DFT results

At the rev-vdW-DF2 level, SnMoSSe₃ (#6) shows a volume of 24.0 Å³ per atom.
According to DFT-r2SCAN, Ga₂Al₂B₃As₇ (#160) ((0001)-plane biaxial strain: +1.5%) has a volume of 19.3 Å³ per atom.
According to BEEF-vdW, ordered Ta₀.₅Nb₀.₅ (#25) has a volume of 18.3 Å³ per atom.
At the AM05 level, LaIr₂AsSi (#107) shows a volume of 17.5 Å³ per atom.
According to optB86b-vdW, W₂B₃ (#63) has a volume of 9.5 Å³ per atom.
According to DFT-PBEsol, Ca₂SiTe₄ (#11) has a volume of 30.7 Å³ per atom.
At the DFT (LDA) level, C₁₀H₁₀Br₆IN₂P (#12) shows a volume of 14.2 Å³ per atom.
At the PET-OMat-S (machine-learned potential) level, Fe2S3 (P-31c) shows a volume of 14.4 Å³ per atom.
According to DFT (LDA), CoI3 (C2/m) (-0.8% uniaxial strain along [010]) has a volume of 27.2 Å³ per atom.
At the rev-vdW-DF2 level, GeSbTe₃ (#160) shows a volume of 30.2 Å³ per atom.
According to rev-vdW-DF2, CrO2Cl2 (P21) (at 1 GPa) has a volume of 19.4 Å³ per atom.
At the DFT-r2SCAN level, rock salt yttrium mononitride (ε_[001] = +1.5%, uniaxial) shows a volume of 14.8 Å³ per atom. Measurements on unstrained YN (Fm-3m) find a volume of 14.50 Å³/atom (diffraction).
According to DFT-PBEsol, iron disilicide (FeSi₂) (#12) has a volume of 12.0 Å³ per atom. Experiment gives FeSi2 (P4/mmm) a volume of 12.88 Å³/atom (diffraction).
At the SevenNet-0 (machine-learned potential) level, Hf₂TiSiO₈ (#35) ((001)-plane biaxial strain: -2%) shows a volume of 10.7 Å³ per atom.
According to DFT-HSE06, LaYSiN2O2 (P3m1) has a volume of 16.5 Å³ per atom.
At the DFT-PBEsol level, ordered In₀.₅Sc₀.₅N (#164) (P3̄m1 atomic arrangement with 50% mixed pairs) shows a volume of 13.9 Å³ per atom.
At the DFT-r2SCAN level, Pd7Al (I4/mmm) (-0.8% biaxial strain in the (001) plane) shows a volume of 14.7 Å³ per atom.
According to DFT-r2SCAN, RuCo₄Al₅ (#65) ((001)-plane biaxial strain: -1.6%) has a volume of 11.5 Å³ per atom.
According to N12, ordered Sn₀.₂₅Si₀.₇₅S₂ (#5) has a volume of 23.6 Å³ per atom.
At the PET-OMAD-S (machine-learned potential) level, ordered Cd₀.₃₇₅Zn₀.₆₂₅Se₀.₅Te₀.₅ (#160) (ε_[0001] = -1.5%, uniaxial) shows a volume of 27.2 Å³ per atom.
According to DFT-r2SCAN, ordered Zr₀.₅Hf₀.₅O₂ (#47) has a volume of 12.6 Å³ per atom.
According to DFT-HSE06, SnSi₄O₉ (#5) (P = 4.5 GPa) has a volume of 10.8 Å³ per atom.
At the DFT-PBEsol level, Sn4Ge4SeSTe6 (P-1) (+2.4% biaxial strain in the (001) plane) shows a volume of 27.8 Å³ per atom.
At the HSE06+D3(BJ) level, CH₆F₆N₃As (#166) (P = 6 GPa) shows a volume of 8.0 Å³ per atom.